{"compound": "Zr2AgAl2", "space_group": "P4/mbm", "system": "(100) surface, 9.9 Å film", "method": "SevenNet-l3i5 (machine-learned potential)", "surface energy [J/m2]": 1.36}
{"compound": "SrTe3", "space_group": "P-42_1m, no. 113", "method": "r2SCAN+rVV10", "hole mass (harmonic mean over directions) [m_e]": 0.785, "median energy of the optical transitions [eV]": 2.730}
{"compound": "KNaSrCaBr6", "space_group": "R3", "method": "DFT (PBEsol)", "elastic constant C33 [GPa]": 25.06, "elastic constant C44 [GPa]": 9.12, "highest zone-centre vibration of the computed cell [cm⁻¹]": 189.0, "energy of mixing from KNaSr2Br6 and KNaCa2Br6 in the R3 structure [meV/atom]": 2.614, "Poisson's ratio (Hill average)": 0.348, "longitudinal speed of sound in a polycrystal [km/s]": 3.020}
{"compound": "La2WN4(001)", "space_group": "Fddd, no. 70", "system": "16.4 Å thick film", "method": "hybrid DFT (HSE06)", "calculated smallest direct gap [eV]": 2.139}
{"compound": "cesium silver bismuth chloride (Cs2AgBiCl6)", "space_group": "I4/m, no. 87", "system": "(100)-oriented surface, 11.3 Å thick film", "method": "hybrid DFT (HSE06)", "calculated smallest direct gap [eV]": 2.857}
{"compound": "MoIr2Al", "space_group": "P4/mmm, no. 123", "method": "DFT (r2SCAN)", "volume [Å³/atom]": 14.1}
{"compound": "A15 V3Sn", "system": "point defect Rh(Sn), Rh doping level: 25%", "method": "DFT (r2SCAN)", "lattice constant a [Å]": 4.887, "mean distance from the doped site to its 12 nearest neighbours [Å]": 2.680, "change in volume per atom [%]": -2.892}
{"compound": "TiNiSi2", "space_group": "P4/nmm", "system": "(100) surface, 10.7 Å film", "method": "hybrid DFT (HSE06)", "remark": "doubtful: it includes the strain energy of another functional's geometry", "surface energy [J/m2]": 2.21}
{"compound": "SrPt2InSb", "space_group": "P21/m", "system": "(010) surface, 9.0 Å film", "method": "DFT (PBEsol)", "remark": "doubtful: the cells may differ in a second way, such as a distortion that only some of them made, so their differences needn't come from the stated change", "surface energy [J/m2]": 0.86}
{"compound": "NaMg2AlSe4", "space_group": "I-42m, no. 121", "method": "hybrid DFT (HSE06)", "formation energy [eV/atom]": -1.29}
{"compound": "PtZn2Al", "space_group": "P6_3/mmc, no. 194", "system": "neutral point defect Pt(Zn), relative to the pure elements, supercell of 32 atoms", "method": "hybrid DFT (HSE06)", "remark": "doubtful: it includes the strain energy of another functional's geometry", "formation energy [eV]": -0.61}
{"compound": "δ′-NbN", "space_group": "P63/mmc", "system": "Al substituting for Nb, 1 in 18", "method": "hybrid DFT (HSE06)", "substitution energy [eV]": 2.31}
{"compound": "Sc4Ru3Co", "space_group": "I4/mmm, no. 139", "method": "r2SCAN+rVV10", "remark": "doubtful: it includes the strain energy of another functional's geometry", "formation energy [eV/atom]": -0.50}
{"compound": "Ac2GeI2", "space_group": "C2/m", "method": "rev-vdW-DF2", "volume [Å³/atom]": 40.8}
{"compound": "K2IrBr6", "space_group": "C2/m", "method": "DFT (PBEsol)", "lowest optical phonon at the zone centre (negative if imaginary) [cm⁻¹]": 10.87}
{"compound": "Sc4In2AlN7", "space_group": "C2/m, no. 12", "system": "point defect Pb(Sc) (site 2 of 2), site fraction 1/8", "method": "SevenNet-l3i5+D3(BJ) (machine-learned potential)", "substitution energy [eV]": 6.94}
{"compound": "Co4NiSi5", "space_group": "P4/m, no. 83", "system": "neutral point defect Ni(Co), 30 atoms per supercell", "method": "hybrid DFT (HSE06)", "density of states within about 0.4 eV of the Fermi level [states/eV per atom]": 0.212, "spin polarisation near the Fermi level [%]": -25.10, "net spin moment of the cell [μB]": 7.959, "largest spin moment on one atom [μB]": 1.114}
{"compound": "Ga6Al2P3As5", "space_group": "Pm, no. 6", "system": "neutral point defect Ga(Al) (site 1 of 2), 32 atoms per supercell", "method": "DD-PBE0", "calculated widest gap near the Fermi level [eV]": 1.642, "calculated gap between filled and empty levels [eV]": 1.642}
{"compound": "Ba5Sr4", "space_group": "I4/mmm", "system": "neutral Sr interstitial, 27-atom cell", "method": "optB88-vdW", "density of states within about 0.4 eV of the Fermi level [states/eV per atom]": 1.377}
{"compound": "V5Au", "space_group": "Cmmm, no. 65", "method": "DFT (PBEsol)", "remark": "without LO-TO splitting", "highest zone-center phonon frequency [cm-1]": 292}
{"compound": "BiSbSeTe2", "space_group": "R3m, no. 160", "system": "two-dimensional (2D) nanosheet, 2-layer", "method": "rev-vdW-DF2", "electron affinity [eV]": 4.55}
{"compound": "ilmenite-type calcium stannate", "method": "hybrid DFT (HSE06)", "calculated widest gap near the Fermi level [eV]": 4.747, "calculated gap between filled and empty levels [eV]": 4.747, "experiment": "band gap = 4.4 eV (powder, optical absorption)"}
{"compound": "potassium tantalate (KTaO3)", "space_group": "C2/m, no. 12", "system": "point defect Zr(Ta), site fraction 1/6", "method": "hybrid DFT (HSE06)", "calculated widest gap near the Fermi level [eV]": 2.865, "calculated gap between filled and empty levels [eV]": 2.694, "net spin moment of the cell [μB]": 1, "largest spin moment on one atom [μB]": 0.545, "experiment": "undoped KTaO3 (Pm-3m): band gap = 3.5 eV (powder, diffuse reflectance)"}
{"compound": "Bi3SbS2Te4", "space_group": "Pm, no. 6", "system": "two-dimensional (2D) nanosheet, 2-layer", "method": "HISS", "remark": "doubtful", "electron affinity [eV]": 4.41}
{"compound": "fluorite-type platinum dialuminide(311)", "system": "3.6 Å thick film", "method": "DFT (PBEsol)", "surface energy [J/m2]": 1.84}
{"compound": "Rb2CaZn2Se4", "space_group": "C2/m, no. 12", "method": "DFT (PBEsol)", "shear modulus (Hill average) [GPa]": 16.99, "Young's modulus (Hill average) [GPa]": 42.37, "Poisson's ratio (Hill average)": 0.247, "longitudinal speed of sound in a polycrystal [km/s]": 3.365, "transverse speed of sound in a polycrystal [km/s]": 1.952}
{"compound": "Sc5As4Se", "space_group": "I4/m, no. 87", "system": "neutral point defect Sc(i), 30 atoms per supercell", "method": "r2SCAN+SOC", "density of states within about 0.4 eV of the Fermi level [states/eV per atom]": 0.429}
{"compound": "Ag2BiO3", "space_group": "Pnn2, no. 34", "system": "point defect P(O) (site 1 of 3), site fraction 1/12", "method": "OFR2", "remark": "doubtful: it includes the strain energy of another functional's geometry", "substitution energy [eV]": 2.09}
{"compound": "MnHgSe2", "space_group": "P6_3/mmc, no. 194", "system": "neutral point defect V(Hg), relative to the pure elements, supercell of 32 atoms", "method": "mBEEF", "remark": "doubtful: it includes the strain energy of another functional's geometry", "formation energy [eV]": 0.03}
{"compound": "Ti2Ru3Ga", "space_group": "P4/mmm, no. 123", "system": "neutral point defect V(Ti), relative to the pure elements, supercell of 24 atoms", "method": "r2SCAN+SOC", "formation energy [eV]": 5.32}
{"compound": "low-temperature monoclinic bismuth phosphate", "system": "point defect Si(P), Si doping level: 12.5%", "method": "DFT-LDA", "calculated gap between filled and empty levels [eV]": 0.000}
{"compound": "CrRh2", "space_group": "P-62m, no. 189", "method": "DFT (PBEsol)", "calculated band gap [eV]": 0.00}